DFT results

crystal  symmetry  case  theory  remark  result  lab value
LuInNb2O8  Cm, monoclinic  -  HSE  -  ρ_calc 5.773 g/cm3; mean nearest-neighbour (NN) spacing 1.942 Å; unit-cell parameter a 13.23 Å; lattice parameter b 3.912 Å; c lattice constant 7.009 Å; conventional-cell β 106.9 deg  -
InAl2SbAs2  Immm, orthorhombic  -  GGA-PBEsol  -  ρ_calc 5.676 g/cm3; mean nearest-neighbour (NN) spacing 2.626 Å; unit-cell parameter a 3.803 Å; lattice parameter b 5.613 Å; c lattice constant 12.07 Å; mean distance between the antimony site and the 6 closest atoms 2.885 Å  -
GaAl3N2P2  Cmm2, orthorhombic  -  r²SCAN  -  ρ_calc 3.336 g/cm3; mean nearest-neighbour (NN) spacing 2.061 Å; unit-cell parameter a 6.956 Å; lattice parameter b 7.021 Å; c lattice constant 4.905 Å; mean distance between the phosphorus site and the 5 closest atoms 2.512 Å  -
Ti3SSe5  P3m1, trigonal  -  rVV10  -  ρ_calc 4.790 g/cm3; mean nearest-neighbour (NN) spacing 2.551 Å; unit-cell parameter a 3.554 Å; c lattice constant 18.08 Å; mean distance between the titanium site and the 6 closest atoms 2.560 Å  -
CrS  P6_3/mmc, hexagonal  -  r²SCAN  not the ground state  ρ_calc 4.190 g/cm3; mean nearest-neighbour (NN) spacing 2.554 Å; unit-cell parameter a 3.574 Å; c lattice constant 6.023 Å; mean distance between the sulfur site and the 6 closest atoms 2.554 Å  density = 4.85 g/cm³ (hexagonal), a = 3.448, c = 5.754 Å (diffraction)
Pd5Pt  P4/mmm, tetragonal  -  GGA-PBEsol  -  ρ_calc 13.77 g/cm3; mean nearest-neighbour (NN) spacing 2.738 Å; unit-cell parameter a 2.752 Å; c lattice constant 11.57 Å; mean distance between the platinum site and the 12 closest atoms 2.747 Å  -
SrPtAl2  R3m, rhombohedral  -  r²SCAN  -  ρ_calc 5.941 g/cm3; mean nearest-neighbour (NN) spacing 2.702 Å; unit-cell parameter a 4.367 Å; c lattice constant 17.09 Å; mean distance between the strontium site and the 11 closest atoms 3.452 Å  -
TiRuSi  P-62m  -  r²SCAN  -  ρ_calc 6.914 g/cm3; mean nearest-neighbour (NN) spacing 2.487 Å; unit-cell parameter a 6.455 Å; c lattice constant 3.535 Å; mean distance between the ruthenium site and the 12 closest atoms 2.719 Å  -
Pd3TeSe  R3, rhombohedral  -  r²SCAN  -  ρ_calc 8.670 g/cm3; mean nearest-neighbour (NN) spacing 2.571 Å; average bond length from Te to its 6 closest atoms 2.673 Å; average bond length from Se to its 6 closest atoms 2.570 Å  -
WS3  P4/ncc, tetragonal  -  GGA-PBEsol  -  ρ_calc 4.820 g/cm3; mean nearest-neighbour (NN) spacing 2.196 Å; unit-cell parameter a 5.790 Å; c lattice constant 11.51 Å; mean distance between the S site and its first-shell neighbors 2.263 Å  -
AuB  P-3m1, trigonal  -  r²SCAN  -  ρ_calc 13.28 g/cm3; mean nearest-neighbour (NN) spacing 1.997 Å; unit-cell parameter a 2.964 Å; c lattice constant 6.832 Å; mean distance between the gold site and the 4 closest atoms 2.672 Å  -
Ag2HgZrSTe3  Cm  -  r²SCAN  -  ρ_calc 6.104 g/cm3; mean nearest-neighbour (NN) spacing 2.617 Å; unit-cell parameter a 8.895 Å; lattice parameter b 8.976 Å; c lattice constant 7.621 Å; conventional-cell β 124.4 deg  -
macedonite (PbTiO3)  -  under uniaxial strain of -1.2% in the [100] direction  r²SCAN  -  ρ_calc 7.642 g/cm3; mean nearest-neighbour (NN) spacing 1.989 Å; shortest Pb nearest-neighbour distance 2.486 Å; longest center-to-vertex distance in the Pb coordination polyhedron 2.799 Å; mean transverse strain ε_trans 1.134 %  unstrained PbTiO3 (tetragonal perovskite, P4mm): density = 7.97 g/cm³
MgAcSnBr  R-3m  -  r2SCAN+D3(BJ)  -  ρ_calc 5.696 g/cm3; mean nearest-neighbour (NN) spacing 3.074 Å; unit-cell parameter a 4.805 Å; c lattice constant 39.36 Å; mean distance between the tin site and the 7 closest atoms 3.092 Å  -
Ba2Au  R-3m  -  r²SCAN  -  ρ_calc 5.187 g/cm3; mean nearest-neighbour (NN) spacing 3.272 Å; unit-cell parameter a 4.771 Å; c lattice constant 22.97 Å; mean distance between the gold site and the 6 closest atoms 3.272 Å  -
Ga5As2Sb3  Imm2, orthorhombic  -  r²SCAN  -  ρ_calc 5.457 g/cm3; mean nearest-neighbour (NN) spacing 2.522 Å; unit-cell parameter a 4.209 Å; lattice parameter b 21.01 Å; c lattice constant 5.944 Å; mean distance between the gallium site and the 4 closest atoms 2.577 Å  -
KTlS  P3m1, trigonal  -  r²SCAN  -  ρ_calc 4.767 g/cm3; mean nearest-neighbour (NN) spacing 2.927 Å; unit-cell parameter a 4.253 Å; c lattice constant 6.127 Å; mean distance between the potassium site and the 3 closest atoms 3.065 Å  -
In4NAs2Bi  R3m, rhombohedral  -  r²SCAN  -  ρ_calc 6.363 g/cm3; mean nearest-neighbour (NN) spacing 2.495 Å; unit-cell parameter a 4.202 Å; c lattice constant 42.62 Å; mean distance between the bismuth site and the 4 closest atoms 2.857 Å  -
Au2SnTe3  Cmc2_1, orthorhombic  -  r2SCAN+D3(BJ)  doubtful: the cells may differ in a second way, such as a distortion that only some of them made, so their differences needn't come from the stated change  ρ_calc 7.736 g/cm3; mean nearest-neighbour (NN) spacing 2.718 Å; unit-cell parameter a 13.40 Å; lattice parameter b 7.746 Å; c lattice constant 7.406 Å; mean distance between the tin site and the 4 closest atoms 2.816 Å  -
MoPt  P4/nmm, tetragonal  -  r²SCAN  -  ρ_calc 15.70 g/cm3; mean nearest-neighbour (NN) spacing 2.723 Å; unit-cell parameter a 2.728 Å; c lattice constant 8.277 Å; mean distance between the molybdenum site and the 12 closest atoms 2.799 Å  MoPt (phase not stated): density = 15.7 g/cm³ (approximate)
Zr2GaC  P6_3/mmc, hexagonal  -  r²SCAN  -  ρ_calc 6.446 g/cm3; mean nearest-neighbour (NN) spacing 2.471 Å; unit-cell parameter a 3.332 Å; c lattice constant 14.16 Å; minimum pair distance r_min around Ga sites 2.979 Å  -
Zr3TiP2Se4  Pm  -  r2SCAN+D3(BJ)  -  ρ_calc 5.413 g/cm3; mean nearest-neighbour (NN) spacing 2.597 Å; unit-cell parameter a 6.376 Å; lattice parameter b 3.683 Å; c lattice constant 9.382 Å; conventional-cell β 103.1 deg  -
CH4  I-43m, cubic  P = 1.5 GPa  HSE06+D3  doubtful: the pseudopotential, basis or grid may have caused an error  ρ_calc 0.699 g/cm3  -
TiMnGa  I4mm, tetragonal  -  GGA-PBEsol  -  ρ_calc 7.200 g/cm3; mean nearest-neighbour (NN) spacing 2.527 Å; unit-cell parameter a 3.083 Å; c lattice constant 8.373 Å; mean distance between the titanium site and the 14 closest atoms 2.762 Å  -